DFT results

rSCAN predicts that Ca1 Mg1 N3 Ta1 in C2, monoclinic has a theoretical electronic band gap of 1.64 eV. HSE06 hybrid DFT predicts that BaCdBiH in P4/nmm has a median of the optical transition energies of 3.270 eV. HSE06 hybrid DFT gives Ge1 Ni1 Ti1 in Pnma, orthorhombic a theoretical electronic band gap of 0.00 eV. CHGNet 0.3.0 (machine-learned potential) gives Fe1 K1 O3 in Pm3̄m, cubic a G_VRH of 57.51 GPa, an isotropic Young's modulus in the Voigt–Reuss–Hill (VRH) scheme of 148.5 GPa, an elastic stiffness constant C11 of 205.1 GPa, an elastic stiffness constant C12 of 74.84 GPa, an elastic stiffness constant C44 of 52.94 GPa and a highest phonon frequency at q = 0 for the cell used in the calculation of 431.7 cm⁻¹. HSE06 hybrid DFT gives Gd4BiSbO4 in Pmmn (2 + 2 superlattice) an enthalpy of formation of -2.75 eV per atom. TM gives Pt6AgAu in P4/mmm (2 + 2 superlattice) (remark: doubtful: it includes the strain energy of another functional's geometry) an enthalpy of formation of 0.04 eV per atom. GGA-PBEsol predicts that molybdenum monophosphide in P6̄m2, hexagonal has a theoretical electronic band gap of 0.00 eV. In the lab, it shows a band gap of 0 eV (a metal, no gap). GGA-PBEsol gives Ge2 Lu1 Y1 in Pmma, orthorhombic ((1,1) superlattice) a Debye temperature from elastic constants of 325.7 K. PET-OMat-S+D3(BJ) (machine-learned potential) predicts that Cs2LuScTe4 in R-3m (1 + 1 superlattice) has a volume of 36.0 Å³/atom. WC gives rocksalt scandium(III) nitride in Fm3̄m, cubic a volume of 11.2 Å³/atom. In the lab, it shows a volume of 10.94 Å³/atom (diffraction). SevenNet-0 (machine-learned potential) predicts that Ca1 Pb2 Se3 in Immm, orthorhombic has a volume of 29.0 Å³/atom. GGA-PBEsol gives RhSn2 in Cmce a N(E) within ~0.4 eV of E_F of 0.367 states/eV per atom. EAM (force field) predicts that L21 TaNi₂Al has a K_0 of 128 GPa. SCAN+rVV10 gives ZrNbC in P3m1 (3 + 3 superlattice) a N(E) within ~0.4 eV of E_F of 0.697 states/eV per atom. GGA-PBEsol predicts that Co2 Ge1 La1 Si1 Zr1 in P2/c, monoclinic ((2,2) superlattice) has an enthalpy of formation of -0.73 eV per atom. r2SCAN meta-GGA gives Pt2Mg3Ag3 in R-3m (1 + 1 superlattice) a reflectance at 589 nm of 61.45 %, a real refractive index (589 nm) of 1.978, an imaginary refractive index (589 nm) of 3.414 and an imaginary refractive index (193 nm) of 1.476. HSE06 hybrid DFT gives Al3 Zr2 in Fdd2, orthorhombic (remark: doubtful: it includes the strain energy of another functional's geometry) an enthalpy of formation of -0.61 eV per atom. When it is measured, the formation enthalpy is -298 kJ/mol (orthorhombic Al3Zr2 type (oF40), 298 K, solution calorimetry in liquid Al). GGA-PBEsol predicts that AgPtB in P-6m2 (2 + 2 superlattice) has a volume of 13.0 Å³/atom. r2SCAN meta-GGA predicts that chalcopyrite copper indium disulfide has a ρ of 4.738 g/cm³, an average nearest-neighbor distance of 2.357 Å, a lattice parameter along the a axis of 5.525 Å, a c of 11.14 Å and an average distance from S to its 4 nearest neighbors of 2.402 Å. As measured, it has a density of 4.74 g/cm³ (roquesite, X-ray density) and a = 5.528, c = 11.08 Å (chalcopyrite, 298 K). r2SCAN meta-GGA predicts that E-phase TiNiSi has a N(E) within ~0.4 eV of E_F of 0.474 states/eV per atom. WC predicts that AlB2-type tantalum diboride in P6/mmm, hexagonal has a N(E) within ~0.4 eV of E_F of 0.337 states/eV per atom. GGA-PBEsol predicts that Ni2MnFe in Pmmm (3 + 3 superlattice) (remark: doubtful) has a longitudinal sound speed in the polycrystalline material of 5.992 km s⁻¹, a shear sound speed (polycrystalline) of 3.411 km s⁻¹ and a Debye temperature from elastic constants of 509.5 K. GGA-PBEsol gives C1 Ge1 Sn1 in I4₁md, tetragonal a N(E) within ~0.4 eV of E_F of 0.342 states/eV per atom. r2SCAN meta-GGA gives Hf2Ni8AgHg in P-4m2 (1 + 1 superlattice) a volume of 13.0 Å³/atom. PBEsol+D3(BJ) predicts that Ba1 Br1 H1 O1 in P6₃mc, hexagonal has a volume of 22.1 Å³/atom. SevenNet-0 (machine-learned potential) gives Ag1 Co4 Cu1 in P4/nmm, tetragonal ((2,2) superlattice) (remark: doubtful: it relaxed to a cell whose proportions differ from the given one's by over 8%) an enthalpy of formation of 0.13 eV per atom. HSE12 predicts that Ca1 La1 Se2 in P4/mmm, tetragonal has a theoretical electronic band gap of 0.00 eV. r2SCAN meta-GGA predicts that C2 Ga1 In1 V4 in P6̄m2, hexagonal ((3,3) superlattice) has a N(E) within ~0.4 eV of E_F of 0.608 states/eV per atom. MACE-MPA-0 (machine-learned potential) predicts that Ag2 Hg1 Pd4 Zn1 in Pmma, orthorhombic ((2,2) superlattice) has an enthalpy of formation of -0.22 eV per atom. r2SCAN meta-GGA gives Ga2 Pt2 Y1 in P4/nmm, tetragonal an enthalpy of formation of -1.06 eV per atom. GGA-PBEsol predicts that tetragonal molybdenum monoboride has a volume of 10.2 Å³/atom. Measurements on MoB (I41/amd) find a volume of 10.23 Å³/atom (diffraction). GW (G₀W₀@r²SCAN) predicts that Mg1 Sb4 Sn2 Zn1 in P222₁, orthorhombic ((2,2) superlattice) has a theoretical electronic band gap of 0.71 eV.